BeCd3S4 (I-42m), (100) slab, 11.2 Å film / HSE06 / mean NN distance 2.246 angstrom / height difference between the highest and lowest nuclei in the film 11.37 angstrom / shortest interatomic distance 2.025 angstrom
InAlPSb (P3m1), (11-20) slab, 10.6 Å film / HISS / electron affinity (EA) 3.74 eV
La2Sc2BiSb (I4mm) / SevenNet-0 (machine-learned potential) (remark: without LO-TO splitting) / highest Γ-point phonon frequency 144 cm^-1
Zr2Pt3Si4 (Cmce), (110) slab, 5.1 Å film / r2SCAN+SOC (remark: doubtful: it includes the strain energy of another functional's geometry) / surface energy γ 1.51 J m-2
Al2SnO5 (Cmcm) / r2SCANh / calculated largest Eg near the Fermi energy 5.026 eV / calculated energy gap between occupied and unoccupied states 5.026 eV
Zr3TaS8 (R-3m), sheet, 3 layers / r2SCAN+D3(BJ) / WF 5.35 eV
Y3BiO4Se2 (Amm2) / LDA / conduction-band effective mass 0.93 m0
LiTiSi2O6 pyroxene, (001) slab, 9.9 Å film / r2SCAN+D3(BJ) / magnetic moment 0.00 μB per atom
Pb5S3SeTe (Imm2), (100) slab, 6.4 Å film / HSE06 / WF 4.37 eV
zinc aluminate spinel (Fd-3m), selenium substitutional on aluminum (Se_{Al}), 1 in 16 / M05-2X / net spin magnetisation per cell 1 Bohr magnetons / largest single-site spin moment (m_max) 0.470 Bohr magnetons
ordered MgS0.25Te0.75 (Pmm2), arsenic substitutional on sulfur (As_{S}), 1 in 4 / PBEsol / substitutional energy 2.92 eV
CoCuSn6 (R-3) / HSE06 (remark: doubtful: it includes the strain energy of another functional's geometry) / formation energy per atom 0.19 eV per atom
Ti4NbGa3 (I4/mmm), (100) slab, 8.7 Å film / PBEsol / surface energy γ 2.04 J m-2
ordered CdS0.75Se0.25 (Pmn2_1), (110) slab, 10.9 Å film / r2SCAN / surface energy γ 0.40 J m-2
Ru2CoAl3 (I4/mmm), iron substitutional on cobalt (Fe_{Co}), 25% Fe / PBEsol+SOC (remark: doubtful) / density of states within about 0.4 eV of the Fermi energy 0.655 states/eV per atom
LaAu2Zn2 (I4/mmm), (100) slab, 6.1 Å film / PBEsol / density of states within about 0.2 eV of the Fermi energy 0.620 states/eV per atom
HfTiPd4Al2 (P-6m2), germanium substitutional on aluminum (Ge_{Al}), 1 in 8 / HSE06 / density of states within about 0.4 eV of the Fermi energy 0.410 states/eV per atom
orthorhombic LaGaO3 (Pnma) / DSH / calculated largest Eg near the Fermi energy 6.589 eV / calculated energy gap between occupied and unoccupied states 6.589 eV [experimental value: band gap = 4.4 eV]
ThNiSi (I4_1md) / PBEsol / formation energy per atom -0.84 eV per atom
SrGd2O4 (Fd-3m) / PBEsol / calculated largest Eg near the Fermi energy 3.065 eV / calculated energy gap between occupied and unoccupied states 3.065 eV
SnSb4Se7 (P2_1/m), neutral interstitial helium atom (He_{i}), 48-atom cell / HSE06 / calculated largest Eg near the Fermi energy 0.684 eV / calculated energy gap between occupied and unoccupied states 0.684 eV
Pd5AuIn6 (P2/m), (001) slab, 20.9 Å film / HSE06 / density of states within about 0.2 eV of the Fermi energy 0.279 states/eV per atom
GeSiC (I-4m2), As substituting for Si, 1 in 10 / r2SCAN+SOC (remark: doubtful: it includes the strain energy of another functional's geometry) / substitutional energy 1.44 eV
ZnCd3Hg2S4Se2 (P1) / mTASK / conduction-band effective mass 0.15 m0
ScPt2Zn (P4/mmm), (110) slab, 7.0 Å film / PET-OMAD-S (machine-learned potential) / surface energy γ 1.20 J m-2
MgInSiN3 (Cc) / r2SCAN / calculated largest Eg near the Fermi energy 2.491 eV / calculated energy gap between occupied and unoccupied states 2.491 eV
ordered Sn0.8Ge0.2Te (C2/m), neutral tin antisite on the tellurium site (Sn_{Te}) (site 2 of 3), 30-atom cell, from the pure elements / HSE06 (remark: doubtful: it includes the strain energy of another functional's geometry) / formation enthalpy 1.45 eV
Cs2NiCl5 (I4mm), (100) surface, 7.2 Å film / HISS / magnetic moment 0.12 μB per atom
SrAs2Se2S2 (P1) / AM05 / formation energy per atom -0.62 eV per atom
Cd4HgS4Te (Imm2), (100) surface, 8.5 Å film / HSEsol / calculated energy gap 1.59 eV
In3Te (P4/mmm) / SevenNet-l3i5 (machine-learned potential) / volume 29.3 A^3/atom
YAuSi (P6_3mc) / PBEsol / volume 19.9 A^3/atom [experimental value: volume = 20.03 Å³/atom (diffraction)]